{"formula": "In3GaS4", "sg": "P3m1", "xc": "r2SCAN+rVV10", "remark": "doubtful: it includes the strain energy of another functional's geometry", "formation energy [eV/atom]": -0.7}
{"formula": "YCl3", "sg": "C2/m", "xc": "DFT-r2SCAN", "remark": "doubtful: it includes the strain energy of another functional's geometry", "formation energy [eV/atom]": -2.6, "observed": "formation enthalpy = -1000 kJ/mol (298 K, evaluated from experimental literature data)"}
{"formula": "YScIn2N4", "sg": "P2/m, no. 10", "xc": "SevenNet-l3i5 (machine-learned potential)", "formation energy [eV/atom]": -0.8}
{"formula": "CrB4", "sg": "Immm", "xc": "BLYP", "remark": "doubtful: it includes the strain energy of another functional's geometry", "formation energy [eV/atom]": -0.2}
{"formula": "wurtzite GaAs", "sg": "P63mc", "xc": "DFT-PBE", "remark": "doubtful: it includes the strain energy of another functional's geometry", "formation energy [eV/atom]": -0.3, "observed": "GaAs (zincblende, F-43m): formation enthalpy = -74.1 kJ/mol (298.15 K)"}
{"formula": "ordered PbSn0.5Ge0.5Cl4", "sg": "P2/m, no. 10", "xc": "DFT-PBE", "formation energy [eV/atom]": -1.0}
{"formula": "ordered GeSb2Se0.5Te3.5", "sg": "Cm, no. 8", "xc": "rev-vdW-DF2", "formation energy [eV/atom]": -0.1}
{"formula": "K2SeS2", "sg": "Cmc21, no. 36", "xc": "DFT-PBEsol", "formation energy [eV/atom]": -0.8}
{"formula": "Pt3NiSi4", "sg": "Pm, no. 6", "xc": "DFT-PBEsol", "formation energy [eV/atom]": -0.7}
{"formula": "Ga2TeS", "sg": "Pmn21", "xc": "DFT-PBEsol", "formation energy [eV/atom]": -0.4}
{"formula": "In2AlAs3", "sg": "Pm, no. 6", "xc": "DFT-PBEsol", "formation energy [eV/atom]": -0.3}
{"formula": "MnSO4", "sg": "Cmcm, no. 63", "xc": "revTPSS", "remark": "doubtful: it includes the strain energy of another functional's geometry", "formation energy [eV/atom]": -1.4, "observed": "formation enthalpy = -1.8401 eV/atom (298 K, evaluated from literature data)"}